First-principles data

[rVV10] PbBi2Po4 in R-3m, sheet, 1 layer: calculated min. direct gap = 0.652 eV
[HSE06] monoclinic Pb3S4Sn in #11: calculated min. direct gap = 1.215 eV
[HSEsol] tetragonal BeP2 in #92, (001) surface, 8.5 Å thin film: calculated min. direct gap = 2.291 eV
[HSEsol] monoclinic Ga2GeMgO6 in #15, (010) surface, 10.4 Å thin film: calculated min. direct gap = 3.719 eV
[HISS] orthorhombic GeOSe2Sr in #19, (100) surface, 4.6 Å thin film: calculated min. direct gap = 3.809 eV [measured: bulk GeOSe2Sr (P212121): band gap = 3.16 eV (UV-vis diffuse reflectance)]
[r²SCAN] trigonal CN2O2Y2 in #164, (11-20) surface, 5.5 Å thin film: calculated min. direct gap = 3.164 eV
[HSE06] tetragonal Bi2F2OSr2Ti2 in #139, (100) surface, 4.1 Å thin film: calculated min. direct gap = 0.703 eV
[HSE06] cubic BaBiHgNa in #216, (110) surface, 11.3 Å thin film: calculated min. direct gap = 1.196 eV
[r²SCAN] cubic F3Sn in #225, (001) surface, 8.7 Å thin film: calculated min. direct gap = 4.584 eV
[HSE06+D3] monoclinic HfPtS3Se in #6, sheet, 1 layer thick: calculated min. direct gap = 2.101 eV, hole effective mass mh* harmonically averaged over directions = 0.566 m_e
[rVV10] trigonal BSe in #164, sheet, 1 layer thick: calculated min. direct gap = 3.284 eV
[HISS+SOC] AgNbRb2S4, (010) film, thickness ≈ 14 Å, Te substituted for the outermost S: calculated min. direct gap = 2.147 eV
[HSEsol] orthorhombic CuKO2 in #63: calculated min. direct gap = 3.349 eV
[HSE12s] trigonal Cl6CsSnY in #149, (11-20) surface, 10.8 Å thin film: calculated min. direct gap = 4.667 eV
[optB88-vdW] orthorhombic Bi2Se2Te in #71, (100) surface, 10.6 Å thin film: calculated min. direct gap = 0.503 eV [measured: bulk Bi2Se2Te (alloy, R-3m): band gap = 0.25 eV (ARPES at 10-80 K)]
[sX-LDA] hexagonal AuPSr in #194, (11-20) surface, 8.6 Å thin film: calculated min. direct gap = 0.681 eV
[LDA] trigonal Al2Cs2O7Sb2 in #164: calculated min. direct gap = 3.477 eV
[HSEsol] rhombohedral PtSe2 in #166, sheet, layer count 2: calculated min. direct gap = 1.752 eV
[HISS] monoclinic As3GaIn4P2 in #5, (100) surface, 18.7 Å thin film: calculated min. direct gap = 1.720 eV
[HSE12s+SOC] Lu2O5Zr, (001) film, with a thickness of about 11 Å, orientation given in the ordered crystal's own axes: calculated min. direct gap = 4.851 eV
[TPSS] monoclinic Pb3SSe2 in #11, (010) surface, 6.4 Å thin film: calculated min. direct gap = 1.105 eV
[HSE06] SiSn in Pmna, (100) surface, 6.3 Å film, hydrogen-capped: calculated min. direct gap = 1.635 eV
[HSE06] Na2PdSe2 in Cmc21: calculated min. direct gap = 2.208 eV
[HISS+SOC] monoclinic BaMoO4 in #11, (001) surface, 7.5 Å thin film: calculated min. direct gap = 6.705 eV [measured: bulk BaMoO4 (scheelite, I41/a): optical gap = 4.47 eV (powder, ball-milled 30 min at 850 rpm, crystallite size 27 nm, UV-Vis absorption)]
[HSE06] rhombohedral Sc2Te3 in #148: calculated min. direct gap = 1.119 eV, hole effective mass mh* harmonically averaged over directions = 0.223 m_e
[LDA] rhombohedral AlAs2B in #160, (11-20) surface, 7.3 Å thin film: calculated min. direct gap = 1.016 eV
[HSE06] trigonal MgPb2S3 in #164, (10-10) surface, 13.8 Å thin film: calculated min. direct gap = 1.746 eV
[PBEsol+SOC] cubic S2Th in #225, (111) surface, 11.4 Å thin film: calculated min. direct gap = 2.598 eV
[LDA] tetragonal AgAuH6Rb2 in #139, (100) surface, 11.7 Å thin film: calculated min. direct gap = 2.823 eV
[HSE06+D3] monoclinic I6SnSr2 in #12: calculated min. direct gap = 3.252 eV, hole effective mass mh* harmonically averaged over directions = 1.151 m_e
[r²SCAN] monoclinic CdS2Se2Zn3 in #8, (010) surface, 4.0 Å thin film: calculated min. direct gap = 2.866 eV
[PBEsol] tetragonal CaCs2I4 in #139, (100) surface, 15.1 Å thin film: calculated min. direct gap = 3.710 eV